With PET-OMAD-S (machine-learned potential), we obtain for cubic SbB$_{3}$N$_{4}$ (#215) a volume of 8.3 A^3/atom.

Calculations on hexagonal close-packed La (pressurized to 8 GPa) with PBEsol yield a volume of 27.3 A^3/atom. In experiments on La (Fm-3m) at ambient pressure, the volume is 37.13 Å³/atom (diffraction).

With CHGNet 0.3.0 (machine-learned potential), we obtain for rock-salt SrS (Fm-3m) (+3% shear strain between [001] and [110]) an elastic strain energy of 0.885 meV atom⁻¹ and a σ$_{shear}$ of 0.339 GPa.

With revPBE+D3(BJ), we obtain for alpha-alane (AlH$_{3}$) (pressurized to 15 GPa) a directionally averaged hole effective mass (harmonic mean) of 0.659 m_e.

Calculations on α-Zr (#194) (+2% biaxial strain parallel to (0001)) with r²SCAN yield a basal-plane resistivity scaling figure of merit (ρ$_{0λ}$) of 15.96 10⁻¹⁶ Ω m², a ρ$_{0}$ × λ (∥ c) of 12.66 10⁻¹⁶ Ω m², an elastic strain energy of 9.702 meV atom⁻¹ and an avg. in-plane stress (+ = tension) of 3.184 GPa.

Calculations on hexagonal AlB$_{2}$ (#191) with r²SCAN yield a ρ$_{0}$ × λ (∥ c) of 6.742 10⁻¹⁶ Ω m².

Calculations on cubic LuH$_{2}$ (#225) (lattice fixed to that of ScH$_{2}$) with PBE yield a N(E) within ~0.2 eV of E$_{F}$ of 0.175 states/eV per atom and an average Fermi velocity of 7.584 10⁵ m/s.

Calculations on 211 MAX phase V$_{2}$AlC (pressurized to 6 GPa) with PBEsol yield a ρ(300 K) of 15.2 μΩ·cm. As measured, V2AlC (P63/mmc) at ambient pressure has a resistivity of 25 μΩ cm (300 K).